Calculated properties

Cu4Ag3In3Sn2 in Cm / DFT-r2SCAN / DOS within ~0.4 eV of E<sub>F</sub>: 0.343 states/eV per atom
orthorhombic Au<sub>5</sub>In<sub>3</sub> in Cmcm, lead at the indium position (Pb<sub>In</sub>) (7-fold site), 1/12 substitution / DFT-HSE06 / ΔE<sub>sub</sub>: 0.40 eV
tetragonal YZrSb in I4/mmm / DFT-r2SCAN / lattice parameter along the a axis: 4.277 angstrom / c-axis lattice parameter: 16.65 angstrom [measured: a = 4.245 Å (powder X-ray diffraction)]
cubic Co<sub>4</sub>GaSe<sub>8</sub>(001) in F-43m, 15.0 Å thick film / HSEsol / DOS within ~0.2 eV of E<sub>F</sub>: 0.280 states/eV per atom